Simulation summary

Task: estimate the r2SCAN result for CuCsGeS₄ in P4₂/mnm.
Answer: r2SCAN electronic dielectric constant 4.09

Q: What does a learned potential, harmonic, on a structure that the potential relaxed and DFT didn't give for ZrNiZnO₅ in Pbam?
A: The lowest zone-center optical phonon frequency (MLIP, imaginary shown as negative) is 87 1/cm, the highest Γ-point phonon frequency without LO-TO splitting (machine-learning potential) is 764 1/cm, the minimum phonon frequency over cell-doubling q-points with a machine-learned interatomic potential (negative values denote imaginary frequencies) is 67 1/cm, the frequency of the most unstable phonon mode with a machine-learned interatomic potential (negative, or 0 if all modes are stable) is 0 1/cm, the highest phonon frequency from a machine-learned interatomic potential is 764 1/cm and the mean phonon frequency ⟨ω⟩ (MLIP) is 401 1/cm.

Q: What does r2SCAN+rVV10 give for InAg₂As in P6₃/mmc?
A: The volume is 22 Å^3/atom.

Q: What does r2SCAN give for Fe₃MnSm₂Ba₂O₁₁ in P1?
A: The volumetric mass density is 6.73 g/cm^3 and the ΔE vs. competing phases is 43 meV per atom.

Task: estimate the r2SCAN result for BaYO(BO3) in Pnma.
Answer: formation enthalpy -3.3 eV/atom

Q: What does r2SCAN+rVV10 give for antimony(III) fluoride in Ama2?
A: The formation enthalpy is -2.5 eV/atom.
Measurements on it find a formation enthalpy of -217.2 kcal/mol (298 K).

Q: What does r2SCAN give for rock-salt indium(III) nitride?
A: The incompressibility is 186 GPa.
Experimentally, it has a bulk modulus of 170 GPa.

Task: estimate the HSE06 result for TiSi₇C₈ in P3m1.
Answer: theoretical bandgap 3.0 eV

Q: What does HSE06 give for Mg5VO6 in C2/m?
A: The theoretical direct gap E_g^dir is 3.33 eV.

Q: What does r2SCAN+U give for iron(III) antimonate in P-42₁m?
A: The formation enthalpy is -1.7 eV/atom.

Q: What does r2SCAN give for NbCo₂SrN₃ in P4/nmm?
A: The formation enthalpy is -0.6 eV/atom.

Task: estimate the r2SCAN result for In₂CuGeO₆ in Ibca.
Answer: theoretical bandgap 1.4 eV

Task: estimate the r2SCAN result for WAlAuO₆ in C2/m.
Answer: formation enthalpy -1.9 eV/atom

Q: What does r2SCAN+rVV10 give for Y2ZrN2S2 in Pnma?
A: The volume is 18 Å^3/atom.

Q: What does r2SCAN give for the BeB₂O₄ (11-1) surface in Pc?
A: The surface energy γ is 1.3 J/m2.

Q: What does r2SCAN give for WTa₃ in P4/mmm?
A: The incompressibility is 226 GPa.

Q: What does r2SCAN give for Ti₂LaCa₂N₅ in I4/mmm?
A: The incompressibility is 144 GPa.

Task: estimate the r2SCAN+U result for NiAcO₃ in Pm-3m.
Answer: maximum local moment m_max 1.23 μ_B, μ_0M 0.20 T, magnitude of the spin polarization at the Fermi level 100 % and energy gain of the FM state over the most stable alternative spin configuration 127 meV per magnetic atom

Task: estimate the r2SCAN+U result for V₂AlO₄ in P4₁22.
Answer: magnetic moment per atom 0.0 μB per atom

Task: estimate the r2SCAN result for K3MgHf2Ti2Te10 in P-1.
Answer: theoretical direct gap E_g^dir 0.40 eV and theoretical band gap including spin-orbit coupling 0.00 eV

Q: What does r2SCAN give for MnRe in Pmc2₁?
A: The shear elastic modulus is 74 GPa and the Young's modulus (Y) is 198 GPa.

Task: estimate the r2SCAN result for CoFeTi₄ in F-43m.
Answer: formation enthalpy -0.2 eV/atom

Q: What does r2SCANh give for CuFe(BO3)2 in R-3?
A: The maximum local moment m_max is 4.01 μ_B, the μ_0M is 0.41 T and the energy gain of the FM state over the most stable alternative spin configuration is -138 meV per magnetic atom.

Q: What does r2SCAN give for In₃O₄ in R-3m?
A: The volumetric mass density is 6.71 g/cm^3, the ΔE vs. competing phases is 158 meV per atom, the cohesion energy is 4.26 eV/atom and the density of states at the Fermi level is 0.12 per eV per atom.

Task: estimate the r2SCAN result for ZrCo₂O₄ in I4₁/a.
Answer: magnetic moment per atom 0.0 μB per atom

Q: What does r2SCAN give for Ag3B2 in P-1?
A: The volumetric mass density is 8.60 g/cm^3, the ΔE vs. competing phases is 97 meV per atom and the density of states at the Fermi level is 0.22 per eV per atom.

Q: What does r2SCAN+rVV10 give for AgCuSF6 in P1?
A: The formation enthalpy is -1.6 eV/atom.

Q: What does r2SCAN+rVV10 give for MnLuAsTe in P4/nmm?
A: The incompressibility is 52 GPa.

Task: estimate the r2SCAN+U result for Mn₂CoO₅ in Cc.
Answer: magnetic moment per atom 0.4 μB per atom

Task: estimate the a learned potential, on a structure that the potential relaxed and DFT didn't result for Ru3As2 in Pnma.
Answer: MLIP-relaxed volume (no DFT relaxation) 15.18 Å^3/atom, MLFF formation energy E_form of the MLFF-optimised structure without DFT re-optimisation -0.030 eV/atom and machine-learned force field energy above the hull of competing phases (MLFF-optimised geometry, not optimised by DFT) 256 meV per atom

Q: What does r2SCAN+rVV10 give for InMoO4(O2) in C2/c?
A: The volumetric mass density is 3.82 g/cm^3, the ΔE vs. competing phases is 192 meV per atom and the cohesion energy is 4.68 eV/atom.

Q: What does r2SCAN give for TaGe9 in P-31m?
A: The theoretical bandgap is 0.0 eV.